Computed values

Crystal	Space group	System	Functional	Remark	Result	lab value
InAgCs2I6	Fm-3m, #225	-	DFT-r2SCAN	-	density 4.918 g/cm³; mean distance to the nearest neighbour 3.206 Å; lattice constant a 11.91 Å; mean distance from the I site to its 2 nearest neighbours 2.977 Å	-
IrMoO5	Pmma	-	PET-MAD-S 1.6 (machine-learned potential)	without LO-TO splitting	highest zone-center phonon frequency 824 cm-1	-
CdI2-type PtSe2	-	under biaxial strain of +1.5% in the (0001) plane	DFT-r2SCAN	-	density of states within about 0.2 eV of the Fermi level 0.198 states/eV per atom; mean Fermi velocity 4.802 10⁵ m/s	-
β-HgS	F-43m, #216	at the lattice parameters of CdS	LAK	-	calculated band gap 0.0 eV	HgS (F-43m): optical gap = 0.54 eV (film, absorption edge from transmission and reflection)
IrFe	R-3m, #166	under biaxial strain of +3% in the (0001) plane	DFT-PBEsol	-	volume 13 Å³/atom	-
GaZnPtSr	R3m, #160	-	DFT-PBEsol	-	formation energy -0.6 eV/atom	-
Cu3NaO2	R-3m, #166	-	DFT-PBEsol	-	calculated band gap 1.3 eV	-
NbWVS6	-	sheet	DFT-PBE	-	mean distance to the nearest neighbour 2.394 Å; height between the outermost atoms 3.165 Å; lattice constant a 3.239 Å; lattice constant b 16.82 Å; mean distance from the V site to its 6 nearest neighbours 2.374 Å	-
CuLiBr2	P-4m2, #115	under biaxial strain of -0.75% in the (001) plane	DFT (LDA)	-	calculated band gap 1.7 eV	-
ReVS3Te	Pmn21	-	PBE+D3(BJ)	-	volume 18 Å³/atom	-
AuO2	Cmcm	-	PBE+D3(BJ)	-	density 9.296 g/cm³	-
SnGeS2	Pmc21, #26	at the lattice parameters of SnGeSe2	DFT-HSE06	-	calculated band gap 2.1 eV	-
In4CdAs4S	R3m, #160	at the lattice parameters of CdGa4As4S	SCAN	-	calculated band gap 0.6 eV	-
Nb2CaPbO6	P4/mmm, #123	-	SevenNet-l3i5 (machine-learned potential)	without LO-TO splitting	highest zone-center phonon frequency 670 cm-1	-
TiMg2GeO6	R3, #146	at the lattice parameters of Mg2SnGeO6	RPBE	doubtful	hole mass (harmonic mean over directions) 4.418 m_e	-
PtVSi	F-43m, #216	-	DFT-r2SCAN	-	volume 16 Å³/atom	-
Cs2Ge2Cl3Br3	P-4m2	-	DFT-PBE	-	volume 33 Å³/atom	-
InAlCO	R3m, #160	at p = 20 GPa	DFT-PBEsol	-	lattice constant a 3.317 Å; lattice constant c 15.64 Å; density 5.675 g/cm³; mean distance to the nearest neighbour 1.923 Å; mean distance from the In site to its 4 nearest neighbours 2.077 Å	-
VW2	Fmmm	-	LDA+SOC	-	density of states within about 0.2 eV of the Fermi level 0.522 states/eV per atom; mean Fermi velocity 6.380 10⁵ m/s	-
NiCo2Si6	P-3m1, #164	-3.6% biaxial strain in (0001), no Poisson relaxation	DFT-PBEsol	-	density of states within about 0.2 eV of the Fermi level 0.228 states/eV per atom; energy relative to the unstrained cell 49.56 meV/atom; mean in-plane stress, positive in tension -19.10 GPa	-
ZrGeO4	I-4m2, #119	+3% biaxial strain in (110), no Poisson relaxation	HSE06@PBE	-	calculated smallest direct gap 4.396 eV	-
TaNbC2	R-3m	-	DFT-PBE	-	formation energy -0.7 eV/atom	-
PbTe	-	2D sheet, at the lattice parameters of SnTe	DFT (LDA)	-	electron affinity 3.4 eV	-
In8TeSeS6	Cm, #8	under biaxial strain of -1.5% in the (010) plane	DFT-PBE	-	volume 27 Å³/atom	-
SnGe2O6	C222, #21	-	DFT (LDA)	doubtful	hole mass (harmonic mean over directions) 2.803 m_e	-
FeGaBa2O4F2	I4/mmm, #139	-	DFT-r2SCAN	-	calculated band gap 0.4 eV	-
In3Sc4N7	C2/m, #12	-2% axial strain in the [010] direction	DFT-PBE	-	volume 12 Å³/atom	-
FeB-type ThSi	-	-	DFT-PBEsol	-	formation energy -0.7 eV/atom	formation enthalpy = -128 kJ/mol (orthorhombic, 298 K)
wurtzite BN	-	-	DFT-PBE	-	bulk modulus 372 GPa	bulk modulus = 400 GPa (wurtzite, 300 K)
NbW	I41/amd	-	DFT-PBEsol	doubtful: it includes the strain energy of another functional's geometry	energy relative to the Cmmm order 0.377 meV/atom	-
WCu2O4	Fd-3m, #227	-	DFT-PBEsol	-	hole mass (harmonic mean over directions) 2.495 m_e	-
AlB2N3	Cc, #9	-	DFT-PBEsol	-	volume 9 Å³/atom	-